Computed values

Compound, Space group, Case, Theory, Remark, Result, experimental value
hexagonal BeO (beryllium oxide), "P6_3mc, no. 186", Na interstitial, "the study of a defect (r2SCAN, against HSE06's band edges)", -, "defect's formation energy in mid-gap, under the growth that favours it 6.58 eV; mid-gap cost of interstitial Na from its element 6.58 eV", -
hexagonal AlV3O9 (aluminum vanadium oxide), "P-6c2, no. 188", -, r2SCAN+U, -, theoretical band gap 2.93 eV, -
orthorhombic InVO4 (indium vanadium oxide), "Pnma, no. 62", (201) surface plane, r2SCAN+rVV10, -, surface energy 1.06 J/m², -
cubic LiZr3Au2N (lithium zirconium gold nitride), "Fd-3m, no. 227", -, DFT (r2SCAN), -, theoretical band gap 0.00 eV, -
orthorhombic Sr2CaAs4 (strontium calcium arsenide), "Fdd2, no. 43", (010) surface plane, r2SCAN+rVV10, -, adsorption energy of N by the try's functional 0.72 eV, -
Nb4Co3NiSn4, P-43m, "(210) surface, no spin", DFT (r2SCAN), -, work function 4.33 eV, -
Hf3Te, P4/nmm, -, r2SCAN+rVV10, -, volume 23.8 Å³ per atom, -
monoclinic Nb10O23 (niobium oxide), "C2/m, no. 12", -, DFT (r2SCAN), the magnetic order is undecided, net magnetic moment 0.03 μB per atom, -
α-Li3N, -, -, hybrid DFT (HSE06), -, theoretical band gap 2.00 eV, "band gap 2.18 eV (hexagonal alpha-Li3N, single crystal, optical measurement)"
rhombohedral Pa3AsN4, "R-3m, no. 166", He interstitial, DFT (r2SCAN), -, binding energy of one added He atom -1.11 eV; volume that one added He atom takes up 2.1 Å³; change of the cell's net moment with one He atom added 0.00 μB, -
triclinic Ca12Al14O33 (calcium aluminum oxide), "P1, no. 1", -, DFT (r2SCAN), -, net magnetic moment 0.00 μB per atom, -
trigonal Ni-Zn-Ga compound Ni9Zn2Ga7, "P-31m, no. 162", -, DFT (r2SCAN), -, formation energy -0.35 eV per atom, -